Computed values

Ta3Rh5 (Cmmm), +0.8% biaxial strain in the (001) plane; DFT-PBEsol; V/N: 15.0 Å³/atom
Sc3CuO (Pm-3m, #221); MS0; electronic DOS in a window of about ±0.2 eV centered on the Fermi energy: 0.954 states/eV per atom
MgCdTe2 (Pmc2_1, #26); LDA+U; relative permittivity εr (electronic contribution, averaged over directions): 6.930; long-wavelength index of refraction (isotropic average): 2.632
Zr3IrCoNiAl3 (P-6); DFT-PBEsol; formation energy per atom: -0.73 eV per atom
TiSnS2Se2 (P-3m1, #164); HSE06+D3(BJ); c13: 14.44 GPa; c33: 51.16 GPa; c44: 13.08 GPa; polycrystalline Poisson's ratio ν (Hill average): 0.242
LaZn2GaGe (Imm2, #44); PET-MAD-S 1.6 (machine-learned potential); B0: 72 GPa
HfTi2GeO8 (Imm2); DFT-HSE06; V/N: 10.6 Å³/atom
Ga2AlBP4 (I-42m); DD-r2SCANH; calculated Eg: 1.94 eV
In2TaNbO8 (P2), +0.75% biaxial strain in the (010) plane; DFT-r2SCAN; low-frequency dielectric constant: 18.8
MgCaZn3Se5 (Imm2, #44); DFT-PBEsol; hole effective mass mh* harmonically averaged over directions: 0.818 m_0
InAl4AsPSb3 (Cm, #8); LC-ωPBE; V/N: 25.8 Å³/atom
Nb5In (P4/mmm); optB88-vdW; V/N: 18.8 Å³/atom
MgScCu4 (F-43m, #216); PET-OMat-S (machine-learned potential); V/N: 14.6 Å³/atom
Zn2SnSiSbP3 (P1, #1); DFT-r2SCAN (remark: doubtful); average electron effective mass: 0.34 m_0
CoPt7Ge2 (Cm, #8); DFT-HSE06 (remark: doubtful); electronic DOS in a window of about ±0.2 eV centered on the Fermi energy: 0.317 states/eV per atom
Sr2CaSnTe4 (P2/m, #10); DFT-PBEsol; unit cell dimension a: 7.917 Å; b: 4.564 Å; unit-cell edge length c: 7.933 Å; crystal density: 5.185 g/cc; mean nearest-neighbour distance: 3.204 Å; interaxial angle β in the conventional cell: 109.4 deg
RbNaPtH2 (R3m, #160); DFT (LDA); low-frequency dielectric constant: 7.8
CaZrGeO5 (C2/c, #15), +0.8% biaxial strain in the (001) plane; DFT-PBEsol; V/N: 13.4 Å³/atom
SnSi7 (I-42m), -1% biaxial strain in the (001) plane; PBEsol on HSE06 bands+SOC (remark: doubtful); isotropically averaged electron mobility μe at 300 K: 1734 cm²/Vs; average electron mobility μe parallel to the strain plane at 300 K: 1444 cm²/Vs; mobility of electrons along the normal to the strained plane at T = 300 K: 2313 cm²/Vs; isotropically averaged hole mobility (T = 300 K): 2255 cm²/Vs; mean in-plane hole mobility at 300 K (plane of strain): 2289 cm²/Vs; hole drift mobility perpendicular to the plane of strain (T = 300 K): 2186 cm²/Vs
Ge2SnTe2S2 (Cm, #8); rev-vdW-DF2; polycrystalline shear wave velocity: 1.431 km s⁻¹; Debye temperature from elastic wave velocities: 160.0 K
SrGeBr (R-3m); DFT-HSE06; calculated minimum direct energy gap: 0.209 eV
LaLuScAu3 (I4/mmm, #139); DFT-r2SCAN (remark: without LO-TO splitting); highest phonon wavenumber at q = 0 (without LO–TO splitting): 186 cm^-1
Rb2SeCl6 (Fm-3m, #225); DFT-PBEsol; softest optical mode frequency at q = 0 (negative if unstable): 38.07 cm^-1
CoNiSn4 (R-3m, #166); HSE12s; softest optical mode frequency at q = 0 (negative if unstable): 79.82 cm^-1
Zn3Se2Te (Pmm2, #25); DFT-PBEsol; hole effective mass mh* harmonically averaged over directions: 0.210 m_0; isotropic shear modulus μ (Hill approximation): 26.94 GPa; Hill Young's modulus EH: 70.16 GPa; polycrystalline Poisson's ratio ν (Hill average): 0.302; longitudinal sound speed in the polycrystalline material: 4.148 km s⁻¹
Cd2Zn2STe3 (Pmm2); PET-OMAD-S (machine-learned potential); isotropic shear modulus μ (Hill approximation): 18.66 GPa; Hill Young's modulus EH: 49.60 GPa; polycrystalline Poisson's ratio ν (Hill average): 0.329; longitudinal sound speed in the polycrystalline material: 3.612 km s⁻¹; polycrystalline shear wave velocity: 1.824 km s⁻¹; Debye temperature from elastic wave velocities: 199.3 K
tetragonal LaVO4 (I4_1/amd, #141), at 1.5 GPa; DFT-HSE06; calculated Eg: 4.65 eV; vs expt.: LaVO4 (monoclinic monazite, P21/c) at ambient pressure: band gap = 3.5 eV (powder)
CsIF6 (R-3m, #166); DFT-PBEsol; B0: 8 GPa
NaAgO2 (C2/c, #15); DFT (LDA) (remark: without LO-TO splitting); highest phonon wavenumber at q = 0 (without LO–TO splitting): 589 cm^-1
Nb2Al (I4/mmm, #139); rev-vdW-DF2 (remark: without LO-TO splitting); highest phonon wavenumber at q = 0 (without LO–TO splitting): 304 cm^-1
MgSe (R3m, #160), +1.6% uniaxial strain along [1-100], other dimensions held; PET-MAD-S 1.6+D3(BJ) (machine-learned potential) (remark: without LO-TO splitting); highest phonon wavenumber at q = 0 (without LO–TO splitting): 319 cm^-1
TlSbF4 (C2, #5), on the lattice of TlAsF4; DFT-HSE06; calculated minimum direct energy gap: 4.868 eV